DFT results

## BaPt4As6 [C2/c], (010) surface
DFT (r2SCAN) results
γ_surf: 1.2 J/m^2

## CaY2Ge4O12 [Cmme, no. 67]
DFT (r2SCAN) results
Wulff shape elongation: 1.074
degree of flatness of the equilibrium particle shape: 1.04
fractional area of the dominant set of symmetry-equivalent faces on the Wulff polyhedron: 27 %
area-weighted mean surface energy from the Wulff construction: 1.27 J/m^2
formation energy ΔE_f for a 5 nm crystallite: -2.466 eV atom⁻¹
ECS sphericity: 0.95

## LaAlO3 (LAO) [Imma, no. 74]
DFT (r2SCAN) results
cell volume per atom: 11 Å^3/atom
measured: LaAlO3 (Pm-3m): volume = 11.08 Å³/atom (diffraction)

## Li2CdSiO4 [Pmn21, no. 31]
a calculation of effective masses (r2SCAN on HSE06's structure, without spin-orbit coupling) results
energy separation between the CBM and the opposite-spin conduction band edge: 0.00 eV
energy separation to the next conduction band at the CBM: 2.34 eV
closest approach in energy of the top valence band to the next lower band around the VBM: 0.00 eV
m_h* along the lightest direction: 1.22 m₀
maximum eigenvalue of the hole effective-mass tensor: 18.61 m₀
energy separation between the VBM and the opposite-spin valence band edge: 0.00 eV

## barium indium phosphide BaIn2P2 [P63/mmc, no. 194]
DFT (r2SCAN) results
volumetric mass density: 5.06 g cm⁻³
energy above the convex hull of competing phases: -13 meV/atom
cohesive energy (E_coh): 3.49 eV atom⁻¹

## ordered CdTe0.5S0.5 [P-4m2, no. 115]
Slack's formula on r2SCAN+rVV10's elastic constants results
phonon thermal conductivity at T = 300 K (Slack model): 1.1 W/m-K

## YZnPO [R-3m, no. 166]
r2SCAN+rVV10 results
volumetric mass density: 5.13 g cm⁻³
energy above the convex hull of competing phases: -47 meV/atom
cohesive energy (E_coh): 5.21 eV atom⁻¹

## Fe5Co intermetallic [Cmmm, no. 65], (150) facet
DFT (r2SCAN) results
WF: 4.0 eV

## SrSn(PO4)2 [C2/c, no. 15]
hybrid DFT (HSE06) results
formation enthalpy: -2.5 eV atom⁻¹

## one-dimensional long-period superstructure PdCu3 [P4/mmm]
DFT (r2SCAN) results
formation enthalpy: -0.1 eV atom⁻¹

## indium aluminum nitride InAl2N3 [Cmc21, no. 36]
hybrid DFT (HSE06) results
calculated smallest direct band-gap energy E_g,dir: 3.54 eV
calculated electronic band gap E_g with SOC included: 3.54 eV

## praseodymium rhodium silicide PrRh2Si2 [I4/mmm, no. 139]
DFT (r2SCAN) results
cell volume per atom: 17 Å^3/atom

## titanium zinc nitride Ti3ZnN [Cmcm, no. 63], (011) facet
DFT (r2SCAN) results
WF: 3.8 eV

## Sr5As2P6 [C2/m, no. 12], (10-1) facet
the study of adsorption in HSE06+D4 (starting from r2SCAN+rVV10's structures) results
oxygen adsorption energy E_ads at the HSE06-D4 level: -0.32 eV

## ScIr2Sn2 intermetallic [Pmmn, no. 59]
r2SCAN+rVV10 results
volumetric mass density: 11.59 g cm⁻³
energy above the convex hull of competing phases: 24 meV/atom
cohesive energy (E_coh): 5.93 eV atom⁻¹
density of states at the Fermi level: 0.27 per eV per atom

## ScMo2O6 [P21/c]
hybrid DFT (HSE06) results
highest magnetic moment on any atom: 0.48 μ_B
saturation magnetization: 0.00 T
E(lowest non-FM order) − E(FM): -9 meV per magnetic atom